Computed values

[r²SCAN+SOC] tetragonal PbOsO₃ in I4₁/amd, no. 141, neutral Os vacancy, 40-atom cell: density of states within about 0.4 eV of the Fermi energy = 0.522 states/eV per atom
[LDA] trigonal Y₃SeS₂ in P3̄m1, no. 164, Y-site Sc (next to 6 S), 1 in 12: density of states within about 0.4 eV of the Fermi energy = 0.460 states/eV per atom
[rev-vdW-DF2] tetragonal CsCu₄S₃ in P4/mmm, no. 123, neutral Cs vacancy, 32-atom cell: density of states within about 0.4 eV of the Fermi energy = 0.553 states/eV per atom
[HSE06] orthorhombic CrIr₅ in Cmmm, no. 65: density of states within about 0.4 eV of the Fermi energy = 0.611 states/eV per atom, spin polarisation in the vicinity of the Fermi level = 22.17 %, maximum local spin moment = 2.983 μB
[r²SCAN+SOC] hexagonal Ba₅Al₅P in P6̄m2, no. 187, neutral Ba vacancy (9-fold site), 44-atom cell: density of states within about 0.4 eV of the Fermi energy = 0.301 states/eV per atom
[PBEsol] La3Pt4Ge4 in Immm, neutral La interstitial, 33-atom cell: density of states within about 0.4 eV of the Fermi energy = 0.602 states/eV per atom
[r²SCAN+SOC] monoclinic Pd₄Cu₃In₂ in C2/m, no. 12: density of states within about 0.4 eV of the Fermi energy = 0.349 states/eV per atom
[HSE06] Zr2PdSb3 in P-4m2, neutral Zr-on-Sb antisite (5-fold site), 24-atom cell: density of states within about 0.4 eV of the Fermi energy = 0.456 states/eV per atom
[PBEsol] tetragonal uranium nitride chloride (UNCl) in P4/nmm, no. 129 (remark: doubtful): density of states within about 0.4 eV of the Fermi energy = 1.631 states/eV per atom, spin polarisation in the vicinity of the Fermi level = 94.29 %
[r²SCAN] FeIr6Pt in P4/mmm, Ag substituting for Ir (next to 2 Fe, 8 Ir and 2 Pt), 1 in 24: density of states within about 0.4 eV of the Fermi energy = 0.998 states/eV per atom, spin polarisation in the vicinity of the Fermi level = 14.60 %, net spin magnetization integrated over the cell = 12.61 μB, maximum local spin moment = 3.273 μB
[r²SCAN+SOC] Ga2Al4N3As3 in P3m1, Si substituting for As (next to 1 Al and 3 Ga), 1 in 9: density of states within about 0.4 eV of the Fermi energy = 0.092 states/eV per atom
[PBEsol] Sc2VRh5B2 in P4/mbm, neutral Rh vacancy (4-fold site), 40-atom cell: density of states within about 0.4 eV of the Fermi energy = 0.587 states/eV per atom, spin polarisation in the vicinity of the Fermi level = 23.08 %, net spin magnetization integrated over the cell = 2.329 μB, maximum local spin moment = 0.542 μB
[HSE06] trigonal molybdenum mononitride (MoN) in P3m1, no. 156, Mo-site In, 1 in 18: density of states within about 0.4 eV of the Fermi energy = 0.424 states/eV per atom
[HISS] tetragonal CaTiNbIr₂ in I4̄m2, no. 119, neutral Nb vacancy, 25-atom cell: density of states within about 0.4 eV of the Fermi energy = 0.534 states/eV per atom
[HSEsol] rhombohedral Y₄PdAg₂Ga in R3̄m, no. 166, Ga-site In, 1 in 4: density of states within about 0.4 eV of the Fermi energy = 0.509 states/eV per atom
[r²SCAN+rVV10] cubic ordered Mg₀.₅Zn₀.₅Ni₂ in F4̄3m, no. 216, neutral interstitial B, 24-atom cell: density of states within about 0.4 eV of the Fermi energy = 0.838 states/eV per atom
[optB88-vdW] Co2ZrSi2 in I4/mmm: density of states within about 0.4 eV of the Fermi energy = 0.578 states/eV per atom
[HSE06+D3(BJ)] trigonal ordered PtSe₁.₈Te₀.₂ in P3m1, no. 156, neutral Se antisite on the Pt site (site 3 of 5), 60-atom cell: density of states within about 0.4 eV of the Fermi energy = 0.168 states/eV per atom
[r²SCAN] YCu2O4 in I41/a, Gd substituting for Y, 1 in 4: density of states within about 0.4 eV of the Fermi energy = 0.230 states/eV per atom, spin polarisation in the vicinity of the Fermi level = 88.35 %, net spin magnetization integrated over the cell = 11 μB, maximum local spin moment = 6.954 μB
[HSE06] rhombohedral LaCr₆S₈ in R3̄, no. 148, S-site Cl (3-fold site), 1 in 16: density of states within about 0.4 eV of the Fermi energy = 0.263 states/eV per atom
[HSE06] orthorhombic Sr₅Tl₃ in Fmmm, no. 69, Tl-site Cd (10-fold site), 1 in 12: density of states within about 0.4 eV of the Fermi energy = 0.864 states/eV per atom
[PBEsol] RbAu3Sn in R3m: density of states within about 0.4 eV of the Fermi energy = 0.211 states/eV per atom
[r²SCAN] cubic Ba₂CoWO₆ in Fm3̄m, no. 225: density of states within about 0.4 eV of the Fermi energy = 0.333 states/eV per atom, spin polarisation in the vicinity of the Fermi level = -99.96 %, maximum local spin moment = 2.692 μB [measured: ordered moment 2 μB (for Co, at 2 K, by neutron diffraction, on a powder)]
[HSE06] tetragonal Ba₃Mg₄La in P4/mmm, no. 123, La-site Ca, 1 in 4: density of states within about 0.4 eV of the Fermi energy = 0.815 states/eV per atom
[HSE06] A15 Nb₃Pt in Pm3̄n, no. 223, Nb-site Al, 1 in 24: density of states within about 0.4 eV of the Fermi energy = 0.720 states/eV per atom
[HSE06] monoclinic Ag₃BiSe₄ in C2/m, no. 12, Se-site Sb (next to 4 Ag and 2 Bi), 1 in 16: density of states within about 0.4 eV of the Fermi energy = 0.301 states/eV per atom
[LDA] L12 zirconium trialuminide in Pm3̄m, no. 221, neutral Zr vacancy, 32-atom cell: density of states within about 0.4 eV of the Fermi energy = 0.337 states/eV per atom
[rVV10] rhombohedral In₃Se₄ in R3̄m, no. 166, In-site Ni (3-fold site), 1 in 12: density of states within about 0.4 eV of the Fermi energy = 0.223 states/eV per atom, spin polarisation in the vicinity of the Fermi level = 5.21 %, maximum local spin moment = 0.927 μB
[r²SCAN] LaScRhSi2 in I-4m2, Sn substituting for Si, 1 in 10: density of states within about 0.4 eV of the Fermi energy = 0.406 states/eV per atom
[MS-B86bl] rhombohedral Rh₃S₈ in R3̄, no. 148, S-site P (4-fold site), 1 in 24: density of states within about 0.4 eV of the Fermi energy = 0.301 states/eV per atom
[AM05] cubic NbVMo₂ in Fm3̄m, no. 225, neutral Mo antisite on the Nb site, 32-atom cell: density of states within about 0.4 eV of the Fermi energy = 0.733 states/eV per atom
[OFR2] hexagonal Zr₂Ta₃Ir in P6₃/mmc, no. 194: density of states within about 0.4 eV of the Fermi energy = 0.732 states/eV per atom